## MgCoCu (P-4m2)
DFT-r2SCAN results
calculated energy band gap: 0.00 eV

## AlMnO₃ (Pnma)
DFT-HSE06 results
calculated energy band gap: 3.33 eV

## Co₂MnO₆H (P1)
DFT-r2SCAN results
calculated energy band gap: 0.00 eV

## Na2Pb (Cmcm)
DFT-r2SCAN results
calculated energy band gap: 0.00 eV

## Mo₂Hf₂N (Fd-3m)
DFT-r2SCAN results
calculated energy band gap: 0.00 eV

## Cu₃AgS₈ (R-3)
DFT-HSE06 results
calculated energy band gap: 0.00 eV

## Ir₂K₃O₆F₃ (R-3c)
DFT-HSE06 results
calculated energy band gap: 2.36 eV

## ScAuGeO₅ (P2₁2₁2₁)
DFT-r2SCAN results
calculated energy band gap: 2.52 eV

## Y2NiSiO6 (P21)
DFT-HSE06 results
calculated energy band gap: 4.36 eV

## NO₂ (Pnma)
DFT-HSE06 results
calculated energy band gap: 2.90 eV

## Na8MgIn6TiS16 (R-3m)
DFT-HSE06 results
calculated energy band gap: 1.10 eV

## LiBO₂ (Pna2₁)
GW (G₀W₀@r²SCAN) results
calculated energy band gap: 11.60 eV
expt.: LiBO2 (P21/c): optical gap = 7.56 eV (vacuum-UV transmission cutoff)

## Au₂Cu₃Ti (Cmce)
DFT-r2SCAN results
calculated energy band gap: 0.00 eV

## OsSr₃LiO₆ (C2)
DFT-HSE06 results
calculated energy band gap: 2.84 eV

## NiGeRuO₅ (P-1)
r²SCAN+U results
calculated energy band gap: 0.33 eV

## infinite-layer CuSrO₂ (P4/mmm)
r²SCAN+U+rVV10 results
calculated energy band gap: 0.67 eV
expt.: CuSrO2 (phase not stated): optical gap = 1.8 eV

## PtAu2CrO6 (Cmmm)
r²SCAN+U results
calculated energy band gap: 0.00 eV

## AlGeBi (Cc)
DFT-r2SCAN results
calculated energy band gap: 0.00 eV

## 1T-TaS₂, non-spin-polarized
r²SCAN+rVV10 results
calculated energy band gap: 0.00 eV

## Al₂MgSiN₄ (Pmn2₁)
DFT-r2SCAN results
calculated energy band gap: 4.93 eV

## WCs₄S₅ (P2₁/m)
DFT-HSE06 results
calculated energy band gap: 1.33 eV

## MnCoB (Fmmm)
DFT-r2SCAN results
calculated energy band gap: 0.00 eV

## Ca₃SiO₅ (P6₃mc)
DFT-HSE06 results
calculated energy band gap: 4.37 eV

## ZnAlPO (P1)
r²SCAN+rVV10 results
calculated energy band gap: 0.68 eV

## VTiGe (I4/mmm)
revTPSS results
calculated energy band gap: 0.00 eV

## Zr₂ScSiP₂S₁₂Cl (P-1)
DFT-HSE06 results
calculated energy band gap: 2.70 eV

## Ti4RuGe (P1)
DFT-r2SCAN results
calculated energy band gap: 0.00 eV

## Ti15CrC8 (R3m)
DFT-PBEsol results
calculated energy band gap: 0.00 eV

## CoCO₃F (P-1)
r²SCAN+U+rVV10 results
calculated energy band gap: 1.79 eV

## Sr₂Ge₃O₈ (C2/m)
G0W0 with spin-orbit coupling results
calculated energy band gap: 5.43 eV

## Nb3InBi (R-3m)
r²SCAN+rVV10 results
calculated energy band gap: 0.00 eV

## VMg₅O₆ (P4/mmm)
r²SCAN+U results
calculated energy band gap: 1.84 eV